- triclinic zinc molybdate: HSE (remark: of the electrons alone, at long wavelengths) index of refraction (n) 1.80, Δn 0.0542
- rutile tin dioxide: LAK bulk modulus B$_{0}$ 201 GPa; vs measured: bulk modulus = 200 GPa (cassiterite, isothermal)
- NaNO2 (Imm2): r²SCAN atomization energy per atom 3.82 eV/atom
- Rh$_{2}$Si (Pnma, no. 62): GGA-PBE net spin moment 0.0 μB per atom
- InSmBa$_{2}$Te$_{5}$ (Cmc2$_{1}$, no. 36): SCAN volume per atom 37 A^3/atom; vs measured: volume = 35.76 Å³/atom (153 K, diffraction)
- full-Heusler MnRh$_{2}$Ge: r²SCAN+D3 net spin moment 1.3 μB per atom; vs measured: net moment = 1.16 μB/atom
- ThCr2Si2-type Pd$_{2}$LaAs$_{2}$: r²SCAN length of lattice vector a 4.338 angstrom, cell length c 10.406 angstrom
- α-cesium chloride (Pm$\bar{3}$m, no. 221), structure relaxed with r2SCAN+rVV10: r²SCAN+rVV10 with independent particles and r²SCAN+rVV10's gap ε$_{∞}$ 2.99; vs measured: electronic permittivity = 2.62
- BaNd2CuO5 (P4/mbm): GGA-PBE formation enthalpy -2.6 eV/atom
- V4O7 (P-1): GGA-PBEsol formation enthalpy -2.4 eV/atom; vs measured: formation enthalpy = -635 kcal/mol (298 K)
- strontium thiogallate (Fddd, no. 70): RPBE calculated band gap 3.0 eV; vs measured: band gap = 4.4 eV (orthorhombic)
- beta-Mo$_{2}$Bi$_{2}$O$_{9}$, at the r2SCAN+D4 geometry: r²SCAN (remark: of the electrons alone, at long wavelengths) index of refraction (n) 2.23, Δn 0.0465
- AlTa$_{2}$C MAX phase (P6$_{3}$/mmc, no. 194): vdW-DF3-opt2 volume per atom 14 A^3/atom
- ferrous metasilicate (Pbca, no. 61): r²SCAN+U local spin moment on Fe 3.48 Bohr magnetons
- CaTe2O5 (P21/c): B3LYP volume per atom 19 A^3/atom; vs measured: volume = 16.87 Å³/atom (293 K, diffraction)
- Ni2SiO4 (Fd-3m): optB86b-vdW local spin moment on Ni 1.54 Bohr magnetons; vs measured: Ni2SiO4 (Pnma): ordered moment = 2.08 μB (for Ni, 2 K, neutron powder diffraction)
- Co$_{2}$Sr$_{2}$O$_{5}$ (Ima2, no. 46): HSEsol volume per atom 13 A^3/atom; vs measured: volume = 13.36 Å³/atom (diffraction)
- AlB2-type yttrium diboride: BLYP length of lattice vector a 3.318 angstrom, cell length c 3.913 angstrom; vs measured: a = 3.298, c = 3.843 Å (hexagonal)
- spinel CdIn2O4 (Fd-3m): BEEF-vdW formation enthalpy -1.5 eV/atom
- C15 Zn$_{2}$Zr: RPBE local spin moment on Zr 0.60 Bohr magnetons
- cesium manganese bromide (P6$_{3}$/mmc, no. 194): r²SCAN+D3 (remark: in its own antiferromagnetic order) net spin moment 0.0 μB per atom
- sodium hexafluoroaluminate (P2$_{1}$/c, no. 14): r²SCAN+D4 formation enthalpy -3.4 eV/atom; vs measured: formation enthalpy = -3297 kJ/mol (cryolite, monoclinic, 298 K)
- tetragonal dimanganese boride: MS2 local spin moment on Mn 2.35 Bohr magnetons, local spin moment on B 0.00 Bohr magnetons
- indium fluoride (R$\bar{3}$c, no. 167): DFT-LDA calculated band gap 4.3 eV; vs measured: band gap = 8.2 eV